compound; symmetry; system; functional; result; measured
InSc2Al3N6; Amm2; -; r²SCAN; "density 5.007 g/cm3; mean nearest-neighbor separation 2.048 angstrom; unit-cell parameter a 4.378 angstrom; b-axis lattice constant 4.401 angstrom; c lattice constant 12.73 angstrom; average of the 6 shortest interatomic distances from the In site 2.211 angstrom"; -
NaTiNb2O6; P4/mmm; -; GGA-PBE; "density 4.661 g/cm3; mean nearest-neighbor separation 2.138 angstrom; unit-cell parameter a 3.986 angstrom; c lattice constant 7.906 angstrom; average of the 12 shortest interatomic distances from the Ti site 2.746 angstrom"; -
NiCuAl4; P4/mmm; -; GGA-PBE; "density 4.031 g/cm3; mean nearest-neighbor separation 2.475 angstrom; unit-cell parameter a 4.127 angstrom; c lattice constant 5.567 angstrom; average of the 10 shortest interatomic distances from the Ni site 2.531 angstrom"; -
Zn6AlBi; R-3m; -; GGA-PBE; "density 7.022 g/cm3; mean nearest-neighbor separation 2.679 angstrom; unit-cell parameter a 4.324 angstrom; average of the 14 shortest interatomic distances from the Al site 2.883 angstrom"; -
Hf2ZrVTe8; P-3m1; -; PBE+D3(BJ); "density 7.721 g/cm3; mean nearest-neighbor separation 2.831 angstrom; unit-cell parameter a 3.826 angstrom; c lattice constant 25.79 angstrom; average of the 3 shortest interatomic distances from the Te site 2.832 angstrom"; -
Ge3SSeTe; P3m1; -; GGA-PBEsol; "density 5.652 g/cm3; mean nearest-neighbor separation 2.688 angstrom; unit-cell parameter a 3.958 angstrom; c lattice constant 9.888 angstrom; average of the 6 shortest interatomic distances from the Ge site 2.826 angstrom"; -
willemite-II Si3N4; -; (001)-plane biaxial strain: -1%; GGA-PBEsol; "density 3.493 g/cm3; mean nearest-neighbor separation 1.742 angstrom; minimum first-shell distance around N 1.741 angstrom; distance from N to its farthest first-shell neighbor 1.744 angstrom; ε_⊥ (normal to the (001) plane) 1.104 %"; unstrained Si3N4 (phase not stated): density = 3.187 g/cm³
HfSi2O6; C222; -; DFT-LDA; "density 3.661 g/cm3; mean nearest-neighbor separation 1.648 angstrom; unit-cell parameter a 5.156 angstrom; b-axis lattice constant 9.770 angstrom; c lattice constant 5.954 angstrom; average of the 4 shortest interatomic distances from the Hf site 1.917 angstrom"; -
C15 YIr2; Fd-3m; -; r²SCAN; "density 14.62 g/cm3; mean nearest-neighbor separation 2.822 angstrom; unit-cell parameter a 7.548 angstrom; average of the 6 shortest interatomic distances from the Ir site 2.669 angstrom"; a = 7.524 Å (diffraction)
Al5Sb3As2; I-4m2; -; GGA-PBEsol; "density 4.049 g/cm3; mean nearest-neighbor separation 2.563 angstrom; unit-cell parameter a 4.229 angstrom; c lattice constant 29.81 angstrom; average of the 4 shortest interatomic distances from the Sb site 2.641 angstrom"; -
CdMg2SeTe2; P3m1; -; GGA-PBEsol; "density 4.399 g/cm3; mean nearest-neighbor separation 2.687 angstrom; unit-cell parameter a 4.456 angstrom; c lattice constant 10.87 angstrom; average of the 4 shortest interatomic distances from the Mg site 2.701 angstrom"; -
rock-salt SrO; Fm-3m; +1% uniaxial strain along [001]; GGA-PBEsol; "density 5.056 g/cm3; mean nearest-neighbor separation 2.562 angstrom; minimum first-shell distance around O 2.562 angstrom; distance from O to its farthest first-shell neighbor 2.593 angstrom; ⟨ε_⊥⟩ -0.201 %"; unstrained SrO (rock salt, Fm-3m): density = 4.99 g/cm³ (300 K, X-ray density)
NbSiCSn; Pmm2; -; rev-vdW-DF2; "density 6.161 g/cm3; mean nearest-neighbor separation 2.142 angstrom; unit-cell parameter a 2.994 angstrom; b-axis lattice constant 3.095 angstrom; c lattice constant 7.321 angstrom; average of the 6 shortest interatomic distances from the Nb site 2.868 angstrom"; -
Sr3Ti2HfO9; P4/mmm; -; GGA-PBE; "density 5.818 g/cm3; mean nearest-neighbor separation 2.141 angstrom; unit-cell parameter a 4.028 angstrom; c lattice constant 11.98 angstrom; average of the 6 shortest interatomic distances from the Hf site 2.046 angstrom"; -
Fe2NO5; I41/amd; -; GGA-PBEsol; "density 4.330 g/cm3; mean nearest-neighbor separation 1.603 angstrom; unit-cell parameter a 5.127 angstrom; c lattice constant 12.00 angstrom; average of the 4 shortest interatomic distances from the N site 1.381 angstrom"; -
TiAlP2; P-4m2; -; GGA-PBE; "density 2.636 g/cm3; mean nearest-neighbor separation 2.402 angstrom; unit-cell parameter a 3.881 angstrom; c lattice constant 5.722 angstrom; average of the 4 shortest interatomic distances from the P site 2.411 angstrom"; -
PdCo4; I4/mmm; -; GGA-PBEsol; "density 10.05 g/cm3; mean nearest-neighbor separation 2.436 angstrom; unit-cell parameter a 2.559 angstrom; average of the 12 shortest interatomic distances from the Pd site 2.604 angstrom"; -
YTe; P-6m2; -; GGA-PBE; "density 6.074 g/cm3; mean nearest-neighbor separation 3.119 angstrom; unit-cell parameter a 4.108 angstrom; c lattice constant 4.050 angstrom; average of the 6 shortest interatomic distances from the Y site 3.119 angstrom"; -
Zn3As2S2Cl8; C2/m; at 4 GPa; GGA-PBEsol; "density 3.847 g/cm3; mean nearest-neighbor separation 2.331 angstrom; minimum first-shell distance around Cl 2.292 angstrom; distance from Cl to its farthest first-shell neighbor 2.815 angstrom; change in cell volume -25.88 %"; -
W2S3Se; Pmm2; -; PBE+D3(BJ); "density 8.326 g/cm3; mean nearest-neighbor separation 2.428 angstrom; unit-cell parameter a 3.185 angstrom; b-axis lattice constant 12.34 angstrom; c lattice constant 5.512 angstrom"; -
hexagonal Ni2Si; -; -; GGA-PBEsol; "density 7.583 g/cm3; mean nearest-neighbor separation 2.308 angstrom; unit-cell parameter a 3.869 angstrom; c lattice constant 4.915 angstrom; average distance from the Ni site to its first coordination shell 2.497 angstrom"; density = 7.91 g/cm³ (θ, hexagonal, high-temperature), a = 3.805, c = 4.89 Å (θ (Ni2In type))
SnZnSeTe; R3m; -; GGA-PBEsol; "density 6.666 g/cm3; mean nearest-neighbor separation 2.811 angstrom; unit-cell parameter a 4.082 angstrom; c lattice constant 20.23 angstrom; average of the 6 shortest interatomic distances from the Sn site 3.027 angstrom"; -
Hg2AsF; R3m; at 3 GPa; GGA-PBE; "density 10.00 g/cm3; mean nearest-neighbor separation 2.538 angstrom; minimum first-shell distance around As 2.569 angstrom; distance from As to its farthest first-shell neighbor 2.652 angstrom; change in cell volume -23.37 %"; -
PbGe15; P3m1; -; GGA-PBEsol; "density 5.625 g/cm3; mean nearest-neighbor separation 2.475 angstrom; unit-cell parameter a 4.058 angstrom; c lattice constant 26.84 angstrom; average of the 4 shortest interatomic distances from the Pb site 2.655 angstrom"; -
Be2PI; P3m1; -; PBE+D3(BJ); "density 3.715 g/cm3; mean nearest-neighbor separation 2.178 angstrom; unit-cell parameter a 3.696 angstrom; c lattice constant 6.646 angstrom; average of the 4 shortest interatomic distances from the P site 2.111 angstrom"; -
anti-NiAs-type NbN; -; -; GGA-PBEsol; "density 8.516 g/cm3; mean nearest-neighbor separation 2.193 angstrom; unit-cell parameter a 2.957 angstrom; c lattice constant 5.506 angstrom; average of the 6 shortest interatomic distances from the Nb site 2.193 angstrom"; "a = 2.97, c = 5.55 Å (δ'); NbN (NaCl type, Fm-3m): density = 8.4 g/cm³"
Cu2MgSnS4; I-4; -; GGA-PBE; "density 3.902 g/cm3; mean nearest-neighbor separation 2.361 angstrom; unit-cell parameter a 5.513 angstrom; c lattice constant 11.16 angstrom; average of the 4 shortest interatomic distances from the Mg site 2.464 angstrom"; -
Ba2TiSnO6; P4/mmm; -; r²SCAN; "density 6.630 g/cm3; mean nearest-neighbor separation 2.176 angstrom; unit-cell parameter a 5.744 angstrom; c lattice constant 4.079 angstrom; average of the 6 shortest interatomic distances from the Sn site 2.068 angstrom"; -
Mo3Ti4N7; C2/m; -; GGA-PBEsol; "density 7.173 g/cm3; mean nearest-neighbor separation 2.076 angstrom; unit-cell parameter a 10.01 angstrom; b-axis lattice constant 2.950 angstrom; c lattice constant 9.078 angstrom; β (conventional cell) 94.07 degrees"; -
YSb2; P6/mmm; -; GGA-PBEsol; "density 7.045 g/cm3; mean nearest-neighbor separation 3.113 angstrom; unit-cell parameter a 5.345 angstrom; c lattice constant 3.167 angstrom; average of the 3 shortest interatomic distances from the Sb site 3.086 angstrom"; -
GeGaSbS4; I-4m2; -; GGA-PBEsol; "density 4.500 g/cm3; mean nearest-neighbor separation 2.472 angstrom; unit-cell parameter a 5.307 angstrom; c lattice constant 10.28 angstrom; average of the 6 shortest interatomic distances from the Ga site 2.563 angstrom"; -
TeCrO6; Pm; -; PBE+D3(BJ); "density 3.957 g/cm3; mean nearest-neighbor separation 1.724 angstrom; unit-cell parameter a 3.869 angstrom; b-axis lattice constant 6.134 angstrom; c lattice constant 5.229 angstrom; β (conventional cell) 111.3 degrees"; -